Computed values

ordered In$_{0.4}$Ga$_{0.6}$N (space group Cm, #8)
functional: DFT-PBEsol
mean electron mass: 0.07 electron masses

C4H10NO5Re (space group Pca21), at 0.5 GPa
functional: r²SCAN+D3(BJ)
volume: 9 Å³ per atom
experiment: C4H10NO5Re (Pca21) at ambient pressure: volume = 9.40 Å³/atom (100 K, diffraction)

PtGeTe (space group Pca2$_{1}$, #29)
functional: DFT-r2SCAN
elastic Debye temperature: 314.4 K

HgZnSSe (space group R3m, #160), +1.5% isotropic strain within the (0001) plane
functional: PET-MAD-S 1.6+D3(BJ) (machine-learned potential)
volume: 24 Å³ per atom

YAlO$_{2}$S (space group P4mm, #99), -2.4% isotropic strain within the (001) plane
functional: DFT-PBEsol
volume: 14 Å³ per atom

La$_{2}$Hf$_{2}$O$_{5}$Se$_{2}$ (space group I4/mmm, #139), -1.5% isotropic strain within the (001) plane
functional: DFT-r2SCAN
volume: 18 Å³ per atom

C$_{32}$H$_{22}$CuN$_{8}$O$_{4}$S$_{4}$ (space group P1, #1), at 4 GPa
functional: PBEsol+D3(BJ)
largest spin moment on one atom: 0.307 μB

CrGa (space group Pm$\bar{3}$m, #221), [111] axis strained by +1.6%, remaining dimensions unchanged
functional: MS0
net moment: 0.0 μB per atom

Be$_{3}$Cd$_{3}$SeTe$_{5}$ (space group P3m1, #156)
functional: HSEsol
calculated band gap: 1.5 eV

C14H26NiO6 (space group P-1)
functional: DFT-HSE06
largest spin moment on one atom: 1.726 μB

Mn$_{5}$Pd (space group P$\bar{6}$2m, #189)
functional: optB88-vdW
density of states within about 0.2 eV of the Fermi level: 1.438 states/eV per atom

MgCr$_{5}$Se$_{8}$ (space group F$\bar{4}$3m, #216)
functional: PET-OMat-S (machine-learned potential)
remark: without LO-TO splitting
top optical phonon: 287 cm⁻¹

C$_{28}$H$_{14}$S$_{2}$ (space group P$\bar{1}$, #2)
functional: DD-RSH-CAM
calculated smallest direct gap: 2.980 eV

Ba$_{2}$CoNiN$_{2}$ (space group Pmmm, #47)
functional: DFT-PBEsol
volume: 18 Å³ per atom

Hg$_{2}$GeS$_{4}$ (space group I$\bar{4}$2m, #121)
functional: evGW0@r²SCAN
calculated smallest direct gap: 2.260 eV
median energy of the optical transitions: 6.239 eV

InSb$_{3}$S$_{2}$Te$_{4}$ (space group Pm, #6)
functional: rev-vdW-DF2
volume: 30 Å³ per atom

MoFeIr2 (space group Pmmm), on the lattice of CrFeIr2
functional: TM
density of states within about 0.2 eV of the Fermi level: 0.650 states/eV per atom
mean Fermi velocity: 4.557 10⁵ m/s
spin polarisation near the Fermi level: 6.77 %
largest spin moment on one atom: 2.270 μB

HfTa$_{2}$CrC$_{4}$ (space group C2/m, #12)
functional: DFT-PBEsol
energy of formation: -0.5 eV per atom

BaPbTa$_{2}$S$_{6}$ (space group P4/mmm, #123)
functional: DFT-PBEsol
volume: 22 Å³ per atom

OsCl$_{4}$ (space group Cmmm, #65)
functional: DFT-HSE06
largest spin moment on one atom: 1.493 μB

Cd1 Cu2 Ge1 S3 Se1 (space group Cm, no. 8), Cm atomic arrangement with 50% mixed pairs
functional: BLYP
remark: doubtful: it includes the strain energy of another functional's geometry
energy of formation: -0.4 eV per atom

CdGa$_{4}$Sb$_{4}$S (space group R3m, #160), +2.4% uniaxial strain parallel to [11$\bar{2}$0]
functional: WC
energy relative to the unstrained cell: 3.547 meV/atom
uniaxial stress, positive in tension: 1.672 GPa

CrCl3 (space group Pm-3m)
functional: DFT-PBEsol
remark: not the ground state
net moment: 0.8 μB per atom
experiment: CrCl3 (rhombohedral low-temperature phase, R-3): saturation moment per atom = 0.75 μB (in a saturating field, 2 K, magnetization)

MgAg$_{2}$GeTe$_{4}$ (space group I$\bar{4}$2m, #121)
functional: DFT-PBEsol
energy of formation: -0.2 eV per atom